Simulation summary

ZrVW8 (space group P4/n)
functional: PBE
atomic volume: 16.3 A^3/atom

V3O2 (space group P4/nmm)
functional: r2SCAN
atomic volume: 10.4 A^3/atom

NiMnTe (space group F-43m)
functional: PBE
atomic volume: 18.0 A^3/atom

Sc2MnIr5B2 (space group P4/mbm)
functional: r2SCAN
atomic volume: 13.4 A^3/atom

NaSr3TaAs4 (space group C2)
functional: PBE
atomic volume: 30.5 A^3/atom

CsAuS3 (space group P21/c)
functional: PBEsol
atomic volume: 28.8 A^3/atom

calcium nitride chloride (space group R-3m)
functional: HSE06
atomic volume: 19.1 A^3/atom

SrAl2 (space group I41/amd)
functional: PBE
atomic volume: 27.5 A^3/atom

CaY2S4 (space group I-42d)
functional: r2SCAN
atomic volume: 21.1 A^3/atom

caesium auride (space group P63/mmc)
functional: r2SCAN+rVV10
atomic volume: 38.7 A^3/atom
expt.: CsAu (Pm-3m): volume = 38.60 Å³/atom (293 K, diffraction)

TlAgTe (space group Pnma)
functional: PBE
atomic volume: 29.1 A^3/atom
expt.: volume = 27.63 Å³/atom (diffraction)

Cu3W2Re2O12 (space group C2/m)
functional: r2SCAN
atomic volume: 10.9 A^3/atom